Calculated properties

CdPSeS2 in C2/m, No. 12 by TASK → theoretical electronic band gap 2.82 eV
Sn5Si2C in P3m1, No. 156, P = 8 GPa by HSE → theoretical electronic band gap 0.00 eV
wurtzite BAs by LDA → theoretical electronic band gap 1.18 eV [experimental value: BAs (cubic (zinc blende), F-43m): band gap 1.82 eV (single crystal, 300 K, UV-visible absorption)]
MgScTi in P3m1, on the lattice of MgScZr by HSE12 → theoretical electronic band gap 0.00 eV
ordered Mg0.5Cd0.5Cu2O3 in Pmm2, No. 25 by rMS-RPBEl → theoretical electronic band gap 0.00 eV
InGaAl2N4 in P-42m, +0.8% biaxial strain in the (110) plane by HSE → theoretical electronic band gap 3.01 eV
cubic spinel ZnGa2O4, P = 3 GPa by LDA → theoretical electronic band gap 2.62 eV
ordered Sr0.75Ca0.25Br2 in I4/mmm, No. 139 by HSE → theoretical electronic band gap 5.19 eV
Cu2CrBr6 in R-3, No. 148 by rVV10+SOC → theoretical electronic band gap 0.00 eV
TaPd2Ni in P4/mmm, No. 123 by vdW-DF2 → theoretical electronic band gap 0.00 eV
ordered Ga0.5Al0.5Sb in R3m, No. 160, P = 2 GPa by HSE → theoretical electronic band gap 1.15 eV
SrHgAsH in P3m1, No. 156 by M08-HX → theoretical electronic band gap 3.16 eV
Cu2VTe3S in Cm by r²SCAN → theoretical electronic band gap 0.00 eV
LuMn2O6 in P-31m, No. 162 by r²SCAN → theoretical electronic band gap 0.00 eV
HfTaMoRu in P4mm, No. 99 by HSE → theoretical electronic band gap 0.00 eV
Mn3Co in Pm-3m, No. 221, cell parameters taken from Mn3Ir by HSE → theoretical electronic band gap 0.00 eV